Calculated properties

Al4P3As [Amm2], -1.5% biaxial strain in the (010) plane
functional: r2SCAN
calculated E<sub>g</sub>^dir: 1.567 eV

NaFe<sub>2</sub>IO<sub>6</sub> [R3]
functional: HISS
calculated E<sub>g</sub>^dir: 4.129 eV
m<sub>h</sub>* (harmonic average over directions): 1.743 m₀
G<sub>VRH</sub>: 27.60 GPa
modulus of elasticity (Hill average): 74.03 GPa
stiffness matrix element C11: 177.4 GPa
stiffness matrix element C12: 97.94 GPa

ScMoN<sub>3</sub> [Ama2], (100)-plane biaxial strain: +4.5%
functional: HSE06
calculated E<sub>g</sub>^dir: 2.407 eV
E(ε) − E(0): 26.93 meV atom⁻¹
average in-plane stress (σ<sub>xx</sub> + σ<sub>yy</sub>)/2 (tensile > 0): 5.781 GPa

Al<sub>3</sub>GaS<sub>4</sub>Se<sub>2</sub> [Cm]
functional: r2SCAN
calculated E<sub>g</sub>^dir: 3.056 eV

CsLi<sub>2</sub>Sb [Pmmn]
functional: LDA
calculated E<sub>g</sub>^dir: 0.883 eV

KBiSe2 [R3m], at 3 GPa
functional: DD-RSH-CAM
calculated E<sub>g</sub>^dir: 2.254 eV
lab value: KBiSe2 (alloy, Fm-3m) at ambient pressure: band gap = 0.84 eV (diffuse reflectance)

Pb<sub>2</sub>SnS<sub>3</sub> [Immm], (010)-plane biaxial strain: +0.5%
functional: BLYP
calculated E<sub>g</sub>^dir: 0.456 eV

Al<sub>3</sub>BP<sub>4</sub> [R3m]
functional: rev-vdW-DF2
calculated E<sub>g</sub>^dir: 1.173 eV

RbAu<sub>2</sub>SbSe<sub>4</sub> [I222], external pressure of 1.5 GPa
functional: PBEsol
remark: doubtful: the gap is so narrow that the bands may be crossed or inverted
calculated E<sub>g</sub>^dir: 0.057 eV

ordered In<sub>0.5</sub>Ga<sub>0.5</sub>S [Pmn2<sub>1</sub>], -2.4% [010] uniaxial strain, lateral dimensions fixed
functional: HSE06
calculated E<sub>g</sub>^dir: 2.878 eV

Cd<sub>3</sub>SnS<sub>3</sub>Te [R3m]
functional: LC-ωPBE
calculated E<sub>g</sub>^dir: 6.709 eV

Ba<sub>2</sub>AuSb [Fm-3m], (001)-plane biaxial strain: +3%
functional: M08-HX
calculated E<sub>g</sub>^dir: 3.140 eV

Hf<sub>5</sub>ZrO<sub>6</sub> [P-6], shear strain of +4.5% between the [1-100] and [0001] directions
functional: HISS
remark: doubtful
calculated E<sub>g</sub>^dir: 0.292 eV

SrZnO<sub>2</sub> (strontium zincate) [P3<sub>1</sub>21], at the lattice parameters of BaZnO<sub>2</sub>
functional: HISS
calculated E<sub>g</sub>^dir: 4.284 eV
lab value: SrZnO2 (Pnma): band gap = 3.95 eV (nanostructure, optical absorption edge)

TiS<sub>3</sub> (titanium trisulphide) [Cmcm], (010)-plane biaxial strain: +1.5%, cell clamped out of plane
functional: rVV10
calculated E<sub>g</sub>^dir: 0.293 eV
lab value: unstrained TiS3 (P21/m): band gap = 0.9 eV (77 K, photocurrent spectroscopy)

Ba<sub>3</sub>MoO<sub>6</sub> [C2/m], (010)-plane biaxial strain: +2%, cell clamped out of plane
functional: PBE0+SOC
calculated E<sub>g</sub>^dir: 4.362 eV